C5H10N2O7P2 (P-1), at a pressure of 6 GPa by r2SCAN+D4 => calculated band gap 5.07 eV
BiInTlLaSe4 (P2/m) by r2SCAN0 => calculated band gap 1.39 eV
PbRuLaSi (P21/m) by PBEsol+DMFT => calculated band gap 0.00 eV
YNi2B2C (yttrium nickel borocarbide) (I4/mmm), strained +4.5% in shear between [001] and [100] by revTPSS => calculated band gap 0.00 eV [lab value: unstrained YNi2B2C (I4/mmm): band gap = 0 eV (a metal, no gap)]